Computed values

1. β-Si3N4, relaxed from P63: DFT-HSE06 theoretical bandgap 5.70 eV [experimental value: Si3N4 (amorphous): band gap 5.0 eV (298 K)]
2. half-Heusler TiCoAs [F-43m], +3% shear strain between [001] and [110]: DFT-PBEsol theoretical bandgap 1.24 eV
3. NbMnN [I41md], biaxially strained by -1% in the (001) plane: DFT-PBEsol theoretical bandgap 0.00 eV
4. ZrGeSiN4 [I212121]: HSE06@PBE theoretical bandgap 4.03 eV
5. tetragonal ZrO2: HSE06@PBE theoretical bandgap 6.06 eV [experimental value: band gap 5.8 eV (tetragonal)]
6. PtSSe [C2/m], biaxially strained by +1.5% in the (010) plane: optB88-vdW (remark: doubtful: so small a gap may close between the k-points) theoretical bandgap 0.04 eV
7. SnWO5 [Amm2]: DFT-HSE06 theoretical bandgap 1.23 eV
8. Li2O [Fm-3m], -1.6% biaxial strain in the (111) plane: DFT-PBEsol theoretical bandgap 4.87 eV [experimental value: unstrained Li2O (Fm-3m): band gap 8.0 eV (single crystal)]
9. NbWS4 [P-6m2], biaxially strained by +4.5% in the (0001) plane: r2SCAN+D3(BJ)-ATM theoretical bandgap 0.00 eV
10. alpha-LiAlO2, biaxially strained by +1.2% in the (0001) plane: DFT-HSE06 theoretical bandgap 7.97 eV
11. NiCu5Al2 [R-3m], biaxially strained by -1% in the (11-20) plane: WC theoretical bandgap 0.00 eV
12. TaNb3C4 [Pmm2]: DFT-r2SCAN theoretical bandgap 0.00 eV
13. BaMnPd2 [P4/mmm], at the lattice parameters of BaMnAu2: DFT-PBE theoretical bandgap 0.00 eV
14. Cd2SSe [P3m1]: revTPSS theoretical bandgap 0.83 eV
15. CuHFCl [R3m], +2% (0001) biaxial strain, out-of-plane dimension fixed: DFT (LDA) theoretical bandgap 0.92 eV
16. CdZnSn2O6 [R3], uniaxial strain ∥ [0001]: +0.75%: DFT-PBEsol theoretical bandgap 1.27 eV
17. WS2 [P63/mmc], biaxially strained by +3% in the (0001) plane: GW (G₀W₀@LDA) theoretical bandgap 1.13 eV [experimental value: unstrained WS2 (2H, P63/mmc): band gap 1.3 eV (indirect)]
18. HfSSe [C2/m]: HSEsol theoretical bandgap 1.21 eV
19. rutile GeO2 [P42/mnm], biaxially strained by +3% in the (001) plane: GW (G₀W₀@PBE) theoretical bandgap 2.82 eV [experimental value: unstrained GeO2 (rutile, P42/mnm): band gap 4.68 eV (10 K, optical absorption)]
20. Cd2ZnCl6 [C2/m], biaxially strained by -0.8% in the (010) plane: HSE06@PBE theoretical bandgap 4.90 eV
21. Hf3SeS5, 2D sheet: HSE06@PBE theoretical bandgap 1.94 eV
22. α-quartz SiO2, uniaxial strain ∥ [0001]: -2%: GLLB-SC theoretical bandgap 9.80 eV [experimental value: unstrained SiO2 (quartz, P3121): band gap 9.0 eV (approximate)]
23. Hf2SnGeO8 [Cmmm], biaxially strained by -0.75% in the (010) plane: PBE0@PBE theoretical bandgap 4.71 eV
24. SrSnBr4 [P4/nmm]: PBE0@PBE theoretical bandgap 4.11 eV